Simulation summary

| crystal | symmetry | theory | remark | highest-frequency Γ mode without LO–TO splitting [cm^-1] | measured |
|---|---|---|---|---|---|
| Tb₂Ca₃Si₃O₁₂ | Ia3̄d, no. 230 | PBEsol | without LO-TO splitting | 953 | - |
| Na₂KB₃O₆ | P2₁/c, no. 14 | r2SCAN | without LO-TO splitting | 1573 | - |
| RbSb₃Se₅ | Pnma, no. 62 | r2SCAN+rVV10 | without LO-TO splitting | 211 | - |
| Ba2BiBrCl6 | Imm2 | r2SCAN+rVV10 | without LO-TO splitting | 238 | - |
| ThSrN₂ | P6₃/mmc, no. 194 | r2SCAN+rVV10 | without LO-TO splitting | 512 | - |
| TlIF₄ | C2/m, no. 12 | HSE06 | without LO-TO splitting | 514 | - |
| AlSCNCl₂ | Pm, no. 6 | r2SCAN+rVV10 | without LO-TO splitting | 2136 | - |
| NaVO3 | R3c | r2SCAN | without LO-TO splitting | 935 | - |
| ZnBeNa₂P₂ | Ibam, no. 72 | r2SCAN | without LO-TO splitting | 485 | - |
| GaGeSiP | R3m, no. 160 | r2SCAN | without LO-TO splitting | 469 | - |
| zircon-type lutetium orthophosphate | I4₁/amd, no. 141 | r2SCAN | without LO-TO splitting | 1067 | highest zone-centre phonon 1067 cm⁻¹ (295 K, micro-Raman) |
| TaCsB₂O₆ | Amm2, no. 38 | r2SCAN | without LO-TO splitting | 1380 | - |
| LiH₂SeI | Pmma, no. 51 | r2SCAN+rVV10 | without LO-TO splitting | 2297 | - |
| rubidium iodate (RbIO₃) | R3m, no. 160 | r2SCAN+rVV10 | without LO-TO splitting | 746 | - |
| MgFrF₃ | Pm3̄m, no. 221 | r2SCAN | without LO-TO splitting | 284 | - |
| Ga₃O₇P | R3m, no. 160 | r2SCAN | without LO-TO splitting | 1136 | - |
| CaTa2O6 | P-3 | r2SCAN | without LO-TO splitting | 766 | - |
| HgPbP₂Se₆ | Pc, no. 7 | r2SCAN | without LO-TO splitting | 465 | - |
| arsenopyrite-type RuSbTe | P21/c | r2SCAN | without LO-TO splitting | 255 | - |
| NaAlC₂N₄ | C2/m, no. 12 | r2SCAN+rVV10 | without LO-TO splitting | 2167 | - |
| boric oxide-II | - | r2SCAN+rVV10 | without LO-TO splitting | 1261 | - |
| ordered MoSe₁.₅S₀.₅ | P6̄m2, no. 187 | r2SCAN+rVV10 | without LO-TO splitting | 399 | - |
| Be2Os(CN)6 | P-3m1 | r2SCAN+rVV10 | without LO-TO splitting | 2262 | - |
| MoKO₃F | P6̄m2, no. 187 | HSE06 | without LO-TO splitting | 968 | - |